Compound; Space group; Method; Remark; Bulk modulus B0 [GPa]; experiment
Mo2Co3Pt4; C2/m, no. 12; EAM (force field); -; 222; -
Sr2Hg3Al; P-6m2, no. 187; PET-MAD-S 1.6 (machine-learned potential); -; 36; -
V4Al5; I4/mmm, no. 139; DFT-PBEsol; -; 142; -
CaRh2Al2; P4/nmm, no. 129; DFT-PBEsol; -; 111; -
La3GeN; P4/mbm; DFT-PBEsol; -; 78; -
CrRu5Al4; P4/mmm, no. 123; SevenNet-l3i5 (machine-learned potential); -; 211; -
RuFeSi; Cmcm, no. 63; DFT-PBEsol; -; 232; -
Cu2ZrF8; I422, no. 97; DFT-PBEsol; -; 47; -
orthorhombic ruthenium diboride; -; DFT-r2SCAN; -; 296; bulk modulus 281 GPa (X-ray diffraction under pressure)
rubidium calcium hydride; Pm-3m, no. 221; DFT-HSE06; -; 25; -
InAl3AsSb3; Cm; PET-OMAD-S (machine-learned potential); -; 51; -
Hf2CuGa; Fm-3m, no. 225; PET-OMat-S (machine-learned potential); -; 127; -
stishovite (SiO2); P42/mnm; rigid-ion Morse (force field); -; 297; bulk modulus 306 GPa (stishovite, 300 K)
MoRuIr6Co4; P-1, no. 2; SevenNet-0 (machine-learned potential); -; 261; -
CsMo3Te3; P63/m, no. 176; SevenNet-l3i5+D3(BJ) (machine-learned potential); -; 27; -
BaPdNiZn; R3m, no. 160; SevenNet-0 (machine-learned potential); -; 50; -
Al2YBiO6; Cm, no. 8; SevenNet-0 (machine-learned potential); -; 105; -
K2SiAs2; Ibam, no. 72; DFT-PBEsol; -; 23; -
SrMgIn3; F222; DFT-PBEsol; -; 42; -
YMn3AlGa3O12; R-3, no. 148; DFT-HSE06; not the ground state; 224; -
Y3Ir2Pd; Cmmm; DFT-HSE06; -; 122; -
Zn3SiGe2C3S3; P31m, no. 157; PET-OMat-S (machine-learned potential); -; 110; -
CaRh2GaGe; I4mm, no. 107; DFT-PBEsol; -; 110; -
SrLaAgTe3; P21/m, no. 11; PET-OMat-S+D3(BJ) (machine-learned potential); -; 37; -
Cr4Fe8AlGa3; P-43m, no. 215; MACE-MPA-0 (machine-learned potential); -; 141; -
CdAl4Sb4S; R3m, no. 160; SevenNet-0 (machine-learned potential); -; 48; -
Zr2AgZn6; P6/mmm, no. 191; SevenNet-0 (machine-learned potential); -; 91; -
CuGaSTe; Cc; MACE-MPA-0 (machine-learned potential); -; 54; -
RbYIn2I6; R3; PET-MAD-S 1.6 (machine-learned potential); -; 10; -
RbNa2Au3BiSb; R3m, no. 160; DFT-PBEsol; -; 27; -
TaNbWRu; F-43m, no. 216; DFT-PBEsol; -; 263; -
YScCSe; P63mc, no. 186; DFT-PBEsol; -; 113; -